rock-salt sodium fluoride [#225] | vdW-DF-cx | isotropic shear modulus 31.0 GPa | isotropic Young's modulus 75.2 GPa | isotropic Poisson's ratio 0.212 | elastic constant C11 95.4 GPa | elastic constant C12 17.6 GPa | elastic constant C13 17.6 GPa [experimental value: shear modulus 30.7 GPa, Young's modulus 76 GPa, Poisson's ratio 0.236 (NaCl structure, polycrystal, 298 K, Voigt-Reuss-Hill average of single-crystal constants, from single-crystal elastic constants), C11 93.3 GPa (300 K, ultrasonic pulse-echo), C12 25 GPa (rock-salt)]
stibnite diantimony trisulfide [#62], on the r2SCAN+rVV10 structure | r²SCANh | computed band gap 1.91 eV [experimental value: band gap 1.7 eV (orthorhombic, 300 K)]
1T-VSe2 [P-3m1] | vdW-DF3-opt2 | net magnetic moment 0.19 μB per atom
Bi2 O6 Sr1 [#162] | HSEsol | computed band gap 3.00 eV [experimental value: optical gap 2.0 eV (diffuse reflectance)]
SrFe2As2 (strontium iron arsenide) [#139] | HSEsol | computed band gap 0.18 eV
defect stannite HgIn2Te4 | PBE | formation energy -0.30 eV per atom
NaCl-type barium monosulfide | revTPSS | lattice constant a 6.417 Å [experimental value: a = 6.37 Å (face-centered cubic)]
CuH (cuprous hydride) [#186] | PBE | computed least direct gap 1.49 eV
Rb2ZrF6 (rubidium hexafluorozirconate) [#164] | RPBE | formation energy -3.33 eV per atom
SeCl4 (selenium(IV) chloride) [#15] | r²SCAN+rVV10 | lattice constant a 16.237 Å | lattice constant b 9.946 Å | lattice constant c 14.594 Å | cell angle β 116.78 degrees
CeIr2 [Fd-3m] | optB86b-vdW | formation energy -0.77 eV per atom
Bi2 O5 Sr2 [#62], on the r2SCAN structure | GLLB-SC | computed band gap 3.95 eV
As1 K3 Nb2 Se11 [#9] | r²SCAN | lattice constant b 13.173 Å | lattice constant c 10.042 Å | cell angle β 100.10 degrees
Ge1 Ir1 [#62] | MS2 | lattice constant a 5.540 Å | lattice constant b 3.533 Å | lattice constant c 6.230 Å [experimental value: a = 5.611, b = 3.49, c = 6.281 Å (diffraction, on the paper's own axes)]
KBH4 (potassium tetrahydridoborate) [#137] | PBE0 | volume 12.3 Å³ per atom [experimental value: volume 12.01 Å³/atom (diffraction)]
Ir (iridium) | MS2 | isotropic shear modulus 253 GPa | isotropic Young's modulus 627 GPa | isotropic Poisson's ratio 0.240 | elastic constant C11 669 GPa | elastic constant C12 267 GPa | elastic constant C13 267 GPa [experimental value: shear modulus 210 GPa (fcc), Young's modulus 528 GPa (fcc, 293 K), Poisson's ratio 0.26 (fcc, 298 K, annealed), C11 580 GPa (fcc, 298 K), C12 242 GPa (fcc, 298 K)]
Ti3O5(OH)2 (protonated trititanate) [#12] | HSE06 | formation energy -2.60 eV per atom
alpha-strontium metatantalate | BEEF-vdW | formation energy -3.05 eV per atom
tetragonal lead(II) titanate | BEEF-vdW | formation energy -2.35 eV per atom [experimental value: formation enthalpy -1198.7 kJ/mol (macedonite, 298.15 K)]
chalcopyrite copper aluminum selenide, on the r2SCAN structure | HISS | computed least direct gap 2.83 eV [experimental value: band gap 2.67 eV (direct)]
BiNbO4 [Pnna] | PBE0 | computed band gap 5.15 eV [experimental value: optical gap 3.08 eV (at an unstated temperature, by diffuse reflectance, on a polycrystal)]
CdCl2 (cadmium dichloride) [#166] | PBE+D3 | highest phonon at Γ with LO-TO splitting 228 cm⁻¹
HgCr2S4 (mercury thiochromite) [#227] | r²SCAN+rVV10 (remark: with HSE06's ε∞) | highest phonon at Γ with LO-TO splitting 389 cm⁻¹
tetragonal spinel LiZnNbO4 [P4322] | LDA | volume 10.5 Å³ per atom [experimental value: volume 11.09 Å³/atom (diffraction)]
tetragonal iron hemiboride [#140] | revPBE | net magnetic moment 1.29 μB per atom [experimental value: saturation moment per atom 1.27 μB (CuAl2 type)]
orthorhombic perovskite NaOsO3 | r²SCAN0 | computed band gap 2.90 eV [experimental value: band gap 0.1 eV (extrapolated to 0 K, by optical conductivity)]
Li2ZnSnSe4 [Pc] | rVV10 | lattice constant a 6.808 Å | lattice constant b 7.142 Å | lattice constant c 10.789 Å | cell angle β 129.07 degrees [experimental value: a = 6.685, b = 7.03 Å (single crystal, 296 K, single-crystal X-ray diffraction, on the paper's own axes)]
hexagonal yttrium indate [#185] | PBEsol | lattice constant a 6.270 Å | lattice constant c 12.221 Å [experimental value: a = 6.26, c = 12.249 Å (diffraction)]
TiS3 [P21/m] | B3LYP (remark: it relaxed far from the starting structure; the highest of several in any direction) | LO phonon at Γ 573 cm⁻¹
hexagonal Mn3Ge [#194] | BLYP | volume 12.8 Å³ per atom
α-manganous sulfide | r²SCAN0 (remark: in its own antiferromagnetic order) | net magnetic moment 0.00 μB per atom
inverse spinel triiron tetraoxide | RPBE | volume 10.9 Å³ per atom [experimental value: volume 10.60 Å³/atom (298 K, diffraction)]